Simulation summary

formula  symmetry  theory  calculated band gap [eV]  observed
V2CGe  R3m  HSE12  0.00  V2CGe (MAX phase, P63/mmc): band gap = 0 eV (a metal, no gap)
Cs2AgBiBr6 double perovskite  -  HSE  2.21  band gap = 2.22 eV (cubic double perovskite, powder, UV-Vis absorption)